Simulation summary

Formula; Symmetry; System; Functional; Remark; Calculated E_gap [eV]; observed
antifluorite Li₂Se; -; 8 GPa; GW (G₀W₀@PBEsol); -; 4.2; -
rocksalt BaSe; -; -; B3PW91; -; 3.2; band gap = 3.42 eV (NaCl structure, 2 K, indirect, X-Gamma)
zinc-blende ZnS; F-43m; at 4.5 GPa; AM05; -; 2.6; ZnS (zincblende, F-43m) at ambient pressure: band gap = 3.8 eV (direct)
rhombohedral ScAlN₂; No. 160; -; rSCAN; -; 3.5; -
tetragonal HfZrC₂; No. 123; -; DFT (LDA); -; 0.0; -
hexagonal MgB₂; No. 191; in the LuB₂ lattice; DFT (LDA); -; 0.0; unstrained MgB2 (P6/mmm): band gap = 0 eV (a metal, no gap)
stishovite (SiO2); P42/mnm; +1% uniaxial strain along [100]; B3LYP; -; 7.9; unstrained SiO2 (P42/mnm): optical gap = 8.75 eV (single crystal, 290 K, optical absorption threshold)
NiSi2; Fm-3m; at 4 GPa; DFT-r2SCAN; -; 0.0; -
w-BN; No. 186; -; GW (G₀W₀@PBE); -; 6.7; BN (phase not stated): band gap = 6.4 eV (300 K, indirect)
B2 MgLa; -; +2% uniaxial deformation along [001]; DFT (LDA); -; 0.0; unstrained MgLa (Pm-3m): band gap = 0 eV (a metal, no gap)
galena (PbS); -; 3 GPa; DFT-PBE; doubtful: the gap is so narrow that the bands may be crossed or inverted; 0.1; PbS (galena, Fm-3m) at ambient pressure: band gap = 0.4 eV
rhombohedral Ta₂NbN₃; No. 155; (0001)-plane biaxial strain: +3.6%, cell clamped out of plane; DFT-HSE06; -; 0.0; -
tetragonal MgZn₂O₃; No. 119; +4.5% axial strain along [001] at fixed cross-section; B3LYP; -; 3.4; MgZn2O3 (alloy, P63mc): band gap = 3.99 eV (film, optical transmission)
delafossite ScCuO₂; No. 166; +3% (101̄0) biaxial strain; TASK; -; 2.8; unstrained ScCuO2 (3-layer polytype, R-3m): optical gap = 3.88 eV (powder, UV-vis absorption spectra)
cubic CdSe; No. 216; (111)-plane biaxial strain: +2.4%, cell clamped out of plane; PBE0@PBE; -; 1.9; unstrained CdSe (sphalerite, F-43m): band gap = 1.7 eV (300 K, direct)
beta-SrCN₂; -; +0.8% (0001) biaxial strain; HSE06@PBE; -; 4.3; -
hexagonal TaP₂; No. 191; -; DFT (LDA); -; 0.0; -
tetragonal B₂NP; No. 115; -1.5% (001) biaxial strain; GW (G₀W₀@PBE); -; 2.0; -
GaCl3; R-3c; -; HSE06@PBE; -; 2.9; -
cubic TaNbAl₂; No. 225; -; DFT-PBE; -; 0.0; -
rhombohedral MgCdSe₂; No. 166; in the MgZnSe₂ lattice; DFT-PBE; -; 0.8; -
zincblende ZnTe; -; 4.5 GPa; GW (G₀W₀@PBE); -; 2.7; ZnTe (F-43m) at ambient pressure: band gap = 2.26 eV (298 K)
Al2PSb; P3m1; at 0.5 GPa; r²SCAN+D4; -; 0.7; -
3C-SiC; F-43m; -; GW (G₀W₀@PBE); -; 2.2; band gap = 2.3 eV (β, sphalerite, 298 K)